Simulation summary

gamma′-Fe3PdN; r2SCAN; largest atomic moment: 2.70 μB; magnetisation: 1.80 T; size of the spin polarisation at Fermi level: 80 %; lead of parallel spins over the best other order: 115 meV per magnetic atom
Ni7B (space group Cmcm); r2SCAN (remark: the magnetic order is undecided); largest atomic moment: 0.80 μB; magnetisation: 0.00 T; size of the spin polarisation at Fermi level: 0.00 %; lead of parallel spins over the best other order: -2 meV per magnetic atom
MnGaAs2 (space group I-42d); r2SCAN; largest atomic moment: 3.89 μB; magnetisation: 0.50 T; size of the spin polarisation at Fermi level: 100 %; lead of parallel spins over the best other order: 71 meV per magnetic atom
YMn2GeSi (space group I4mm); r2SCAN; largest atomic moment: 3.36 μB; magnetisation: 0.00 T; size of the spin polarisation at Fermi level: 0.00 %; lead of parallel spins over the best other order: -44 meV per magnetic atom
Cr2GaGe (space group I4/mcm); r2SCAN; largest atomic moment: 3.28 μB; magnetisation: 0.00 T; size of the spin polarisation at Fermi level: 0.00 %; lead of parallel spins over the best other order: -234 meV per magnetic atom
Cr4B (space group Pmmm); r2SCAN; largest atomic moment: 2.47 μB; magnetisation: 0.11 T; size of the spin polarisation at Fermi level: 22 %
CoSnO4 (space group P2/m); r2SCAN+U+rVV10; largest atomic moment: 0.95 μB; magnetisation: 0.00 T; lead of parallel spins over the best other order: -8 meV per magnetic atom
MnFeAl2 (space group I4/mmm); r2SCAN; largest atomic moment: 3.24 μB; magnetisation: 0.00 T; size of the spin polarisation at Fermi level: 0.00 % [expt.: MnFeAl2 (alloy, Pm-3m): saturation moment per atom 0.4725 μB (5 K, vibrating sample magnetometry)]
BaNi2Cl6 (space group P-1); r2SCAN+U (remark: the magnetic order is undecided); largest atomic moment: 1.68 μB; magnetisation: 0.00 T; lead of parallel spins over the best other order: 0.0 meV per magnetic atom
FeCoRhSbAs4 (space group P1); r2SCAN+rVV10; largest atomic moment: 2.08 μB; magnetisation: 0.01 T; size of the spin polarisation at Fermi level: 41 %; lead of parallel spins over the best other order: -61 meV per magnetic atom
Mg2InO4 (space group P1); r2SCAN (remark: the magnetic order is undecided); largest atomic moment: 0.39 μB; magnetisation: 0.05 T; lead of parallel spins over the best other order: 0.0 meV per magnetic atom
Bi2IrVTe6 (space group C2/m); r2SCAN+rVV10; largest atomic moment: 2.27 μB; magnetisation: 0.00 T; size of the spin polarisation at Fermi level: 0.00 %; lead of parallel spins over the best other order: -37 meV per magnetic atom